## Tl [P63/mmc, hexagonal]
HSE06+D3 results
elastic stiffness c33: 71.2 GPa
elastic stiffness c44: 13.2 GPa
elastic stiffness c66: 4.8 GPa
measured: C33 52.8 GPa (single crystal, 300 K, ultrasonic pulse-echo), C44 7.3 GPa (hexagonal, single crystal, 298 K, adiabatic), C66 2.7 GPa (hcp, 300 K)